{"compound": "Bi2FeO5", "space_group": "P4212", "method": "r2SCAN+U", "density [g/cm³]": 8.82, "energy above competing phases [meV/atom]": 132, "states at Fermi level [per eV per atom]": 0.16}
{"compound": "CrSeI", "space_group": "P3m1", "method": "r2SCAN+rVV10 fit to orders", "magnon bandwidth by the fit to orders [meV]": 116, "Curie-Weiss temperature by the fit to orders [K]": 462, "mean-field ordering temperature by the fit to orders [K]": 462}
{"compound": "Bi2Cu2Se5", "space_group": "R-3m", "method": "r2SCAN+rVV10", "volume [Å³/atom]": 24.8}
{"compound": "Cu3AlO6", "space_group": "R-3m", "method": "r2SCAN meta-GGA", "volume [Å³/atom]": 13.0}
{"compound": "HfAgIn", "space_group": "F-43m", "method": "r2SCAN meta-GGA", "formation energy [eV/atom]": -0.03}
{"compound": "SiOI2", "space_group": "Pna21", "method": "HSE06 hybrid DFT", "calculated least direct gap [eV]": 4.65}
{"compound": "Ta2MnB4", "space_group": "Immm", "system": "double counting: fixed, bands: r2scan, kelvin: 600", "method": "r2SCAN+DMFT at 600 K with a fixed double counting", "magnetic ions' share of the states at the poorer edge of the gap by DMFT, taken as 0 if there is no gap or a wide band sets it [%]": 0.00}
{"compound": "CuSnOF7", "space_group": "Pc", "method": "r2SCAN+rVV10", "density [g/cm³]": 4.53, "energy above competing phases [meV/atom]": 19, "cohesive energy [eV/atom]": 3.67}
{"compound": "Y3FeNi", "space_group": "C2/m", "method": "r2SCAN meta-GGA", "formation energy [eV/atom]": -0.09}
{"compound": "cupric oxide (CuO)", "space_group": "C2/c", "method": "r2SCANh", "largest atomic moment [μB]": 0.68, "magnetisation [T]": 0.00, "lead of parallel spins over the best other order [meV per magnetic atom]": -58, "experiment": "CuO (monoclinic tenorite, AF1 collinear AFM phase, C2/c): ordered moment 0.68 μB (for Cu, neutron diffraction)"}
{"compound": "CuFeCr4S8(100) slab", "space_group": "F-43m", "method": "r2SCAN meta-GGA", "remark": "may be polar", "surface energy [J/m2]": 0.72}
{"compound": "ThB", "space_group": "Cmcm", "method": "r2SCAN meta-GGA", "net magnetic moment [μB/atom]": 0.00}
{"compound": "SrCoPd", "space_group": "P4/nmm", "method": "r2SCAN meta-GGA", "net magnetic moment [μB/atom]": 0.00}
{"compound": "RuIrTaSe6", "space_group": "Pmn21", "method": "r2SCAN meta-GGA", "density [g/cm³]": 7.74, "energy above competing phases [meV/atom]": 37, "cohesive energy [eV/atom]": 4.70}
{"compound": "CaThAu2Sn2", "space_group": "P-4m2", "method": "r2SCAN meta-GGA", "formation energy [eV/atom]": -0.79}
{"compound": "Sc6Ni8Ir8Si7", "space_group": "Fm-3m", "system": "(311) surface, no spin", "method": "r2SCAN meta-GGA", "surface energy [J/m2]": 1.92}
{"compound": "MoAgAsS", "space_group": "Pmn21", "method": "r2SCAN+rVV10", "bulk modulus [GPa]": 103}
{"compound": "YAl4N5", "space_group": "Pmn21", "method": "r2SCAN meta-GGA", "formation energy [eV/atom]": -1.59}
{"compound": "BiPtO4", "space_group": "P1", "method": "r2SCAN+rVV10", "calculated band gap [eV]": 0.00}
{"compound": "CoAl2Si2", "space_group": "C2/m", "method": "r2SCAN meta-GGA", "shear modulus [GPa]": 65, "Young's modulus [GPa]": 168}
{"compound": "Cs2NiFeO4", "space_group": "P21", "method": "r2SCAN+U", "calculated least direct gap [eV]": 1.84, "calculated band gap with spin-orbit coupling [eV]": 1.83}
{"compound": "C-type gallium metaphosphate", "space_group": "Cc", "method": "r2SCAN meta-GGA", "net magnetic moment [μB/atom]": 0.00}
{"compound": "TlCa3N3", "space_group": "P4/mmm", "method": "r2SCAN meta-GGA", "shear modulus [GPa]": 47, "Young's modulus [GPa]": 118}
{"compound": "Ba2GaSi2O7Cl", "space_group": "P4bm", "method": "HSE06 hybrid DFT", "formation energy [eV/atom]": -2.81}
{"compound": "Ba3Sn4Ge2(01-11) slab", "space_group": "P-3m1", "method": "r2SCAN meta-GGA", "work function [eV]": 3.84}
{"compound": "zinc titanium nitride (ZnTiN2)", "space_group": "Pmc21", "method": "DD-r2SCANH with spin-orbit coupling", "excess of the least direct gap over the band gap by DD-r2SCANH [eV]": 0.43}
{"compound": "Cu2PSe4F", "space_group": "C2221", "method": "r2SCAN+rVV10", "density [g/cm³]": 4.69, "energy above competing phases [meV/atom]": 24, "cohesive energy [eV/atom]": 3.48, "states at Fermi level [per eV per atom]": 0.69}
{"compound": "Ni3Pd11Sb2", "space_group": "Pmmn", "method": "r2SCAN meta-GGA", "bulk modulus [GPa]": 175}
{"compound": "Zn3MoO5", "space_group": "C2/m", "method": "r2SCAN meta-GGA", "density [g/cm³]": 6.39, "energy above competing phases [meV/atom]": 181, "cohesive energy [eV/atom]": 4.32, "states at Fermi level [per eV per atom]": 0.11}
{"compound": "Ba2Cu2Se3", "space_group": "Pnma", "method": "r2SCAN meta-GGA", "formation energy [eV/atom]": -1.37}
{"compound": "Ag2TiO3", "space_group": "Cmc21", "method": "r2SCAN meta-GGA", "density [g/cm³]": 5.86, "energy above competing phases [meV/atom]": 88}
{"compound": "VWN3", "space_group": "P21/c", "method": "r2SCAN meta-GGA", "density [g/cm³]": 9.43, "energy above competing phases [meV/atom]": 49, "cohesive energy [eV/atom]": 6.18, "states at Fermi level [per eV per atom]": 0.22}